Computed values

Calculations on Sb2SeS2 (space group Pnma) with r2SCAN+rVV10 yield a formation energy from the elements of -0.22 eV/atom.
Calculations on TlReOCl4 (space group C2/m) with r2SCAN+rVV10 yield a formation energy from the elements of -1.22 eV/atom.
With r²SCAN, we obtain for Ti5CN4 (space group Immm) a formation energy from the elements of -1.77 eV/atom.
With r2SCAN+rVV10, we obtain for Rb2HfSb2O6 (space group C2/m) a formation energy from the elements of -2.21 eV/atom.
Calculations on a disordered solid solution of CexLa1−xFe2P2 (x = 0.25) (space group I4/mmm) with r²SCAN yield a formation energy from the elements of -0.91 eV/atom.
With r2SCAN+rVV10, we obtain for a random alloy of AgInSe1.792S0.208 (space group I-42d) a formation energy from the elements of -0.50 eV/atom.
Calculations on a random alloy of FePd0.5Ni0.5 (space group P4/mmm) with r²SCAN yield a formation energy from the elements of -0.09 eV/atom.
Calculations on a disordered solid solution of Ca2Ni0.25Co0.75WO6 (space group P2_1/c) with r2SCAN+U yield a formation energy from the elements of -2.63 eV/atom.
With r²SCAN, we obtain for a disordered solid solution of FexMn1−xAl6 (x = 0.25) (space group Cmcm) a formation energy from the elements of -0.12 eV/atom.
With r²SCAN, we obtain for a disordered solid solution of ZnxMg1−xAl2O4 (x = 0.5) (space group Fd-3m) a formation energy from the elements of -3.08 eV/atom.
Calculations on a disordered solid solution of Pd2Ge0.762As0.238 (space group P-62m) with r²SCAN yield a formation energy from the elements of -0.49 eV/atom.
With r2SCAN+rVV10, we obtain for Ta3NbSe2 (space group P4mm) a formation energy from the elements of -0.58 eV/atom.
Calculations on Mg2Si (space group Pnma) with r²SCAN yield a formation energy from the elements of -0.12 eV/atom. Measurements on Mg2Si (Fm-3m) find a formation enthalpy of -67 kJ/mol, or -0.23 eV/atom.
With r²SCAN, we obtain for a disordered solid solution of VxTi1−xN (x = 0.25) (space group Fm-3m) a formation energy from the elements of -1.77 eV/atom.
Calculations on WMoO4 (space group P-1) with r²SCAN yield a formation energy from the elements of -2.12 eV/atom.
With r²SCAN, we obtain for a disordered solid solution of ZnSnxSi1−xP2 (x = 0.125) (space group I-42d) a formation energy from the elements of -0.38 eV/atom.
With r2SCAN+rVV10, we obtain for a disordered solid solution of CuGa(Te1−xSx)2 (x = 0.104) (space group I-42d) a formation energy from the elements of -0.34 eV/atom.
Calculations on a disordered solid solution of GaxCu1−xN (x = 0.875) (space group P6_3mc) with r²SCAN yield a formation energy from the elements of -0.40 eV/atom.
Calculations on a disordered solid solution of VxMo1−xP4 (x = 0.25) (space group C2/c) with r²SCAN yield a formation energy from the elements of -0.41 eV/atom.
Calculations on a disordered solid solution of HgxMg1−xTe (x = 0.743) (space group F-43m) with r2SCAN+rVV10 yield a formation energy from the elements of -0.38 eV/atom.
Calculations on a disordered solid solution of (LuxBi1−x)2Sn2O7 (x = 0.65) (space group Fd-3m) with r²SCAN yield a formation energy from the elements of -2.38 eV/atom.
With r²SCAN, we obtain for Cu6MgO8 (space group Fm-3m) a formation energy from the elements of -1.00 eV/atom.
With r2SCAN+rVV10, we obtain for Ag3InBr8 (space group C2/m) a formation energy from the elements of -0.55 eV/atom.
Calculations on a random alloy of CaSn0.5Rh0.5O3 (space group Pnma) with r²SCAN yield a formation energy from the elements of -2.17 eV/atom.
With r²SCAN, we obtain for Sc3SiS2 (space group Immm) a formation energy from the elements of -1.70 eV/atom.
Calculations on CuMgVO4 (space group Cmcm) with r²SCAN yield a formation energy from the elements of -2.28 eV/atom.
With r²SCAN, we obtain for CdCN2 (space group R-3m) a formation energy from the elements of -0.02 eV/atom.
With r²SCAN, we obtain for CuAu-I GaAlAs2 a formation energy from the elements of -0.54 eV/atom.
With r2SCAN+rVV10, we obtain for Y6CN2 (space group C2/m) a formation energy from the elements of -1.01 eV/atom.
Calculations on CdSnAsP (space group I2_12_12_1) with r2SCAN+rVV10 yield a formation energy from the elements of -0.17 eV/atom.
With r2SCAN+rVV10, we obtain for Ag2CdSnS4 (space group Pc) a formation energy from the elements of -0.44 eV/atom. As measured, Ag2CdSnS4 (phase not stated) has a formation enthalpy of -383.3 kJ/mol (298 K).
With r²SCAN, we obtain for a disordered solid solution of GdxHo1−xTaO4 (x = 0.5) (space group P2/c) a formation energy from the elements of -3.55 eV/atom.